DFT results

- PdSeO4 (C2/c): PBEsol unit-cell parameter a 7.814 Å, unit-cell parameter b 6.409 Å, cell length c 7.666 Å, density ρ 4.366 g/cm^3, average nearest-neighbour interatomic distance 1.742 Å, β angle of the conventional unit cell 98.79 degrees [observed: a = 8.171, b = 5.286, c = 8.115 Å (single crystal, single-crystal X-ray diffraction, on the paper's own axes)]
- Mo2SeTe3 (P3m1), +0.5% uniaxial strain along [11-20]: rev-vdW-DF2 unit-cell parameter a 3.477 Å, cell length c 13.78 Å, density ρ 7.500 g/cm^3, average nearest-neighbour interatomic distance 2.671 Å, minimum first-shell coordination distance d_min of Se 2.568 Å, longest Se–X distance (X = first-shell neighbor) 2.572 Å